Computed values

GFN1-xTB (tight binding) predicts that Ga2AlP3 [P3m1] (+2% biaxial strain in the (0001) plane, other dimensions held) (remark: without LO-TO splitting) has a highest Γ-point phonon frequency of 366 cm-1.
Experimentally, NbC (Fm-3m) has a zone-centre TO phonon of 17 THz (zone-centre optical mode, TO and LO not distinguished). SCAN gives rock-salt NbC [Fm3̄m] (remark: without LO-TO splitting) a highest Γ-point phonon frequency of 521 cm-1.
Measurements on LiCl (Fm-3m) find a highest zone-centre phonon of 201 cm⁻¹ (film, far-infrared transmission). r²SCAN gives B1 LiCl (-2% uniaxial strain along [111]) (remark: doubtful; without LO-TO splitting) a highest Γ-point phonon frequency of 218 cm-1.
Experimentally, unstrained BN (hexagonal, AA' stacking, P63/mmc) has a highest zone-centre phonon of 1366 cm⁻¹ (Raman spectroscopy). LDA predicts that BN [P-6m2] (+1% biaxial strain in the (0001) plane) (remark: without LO-TO splitting) has a highest Γ-point phonon frequency of 1342 cm-1.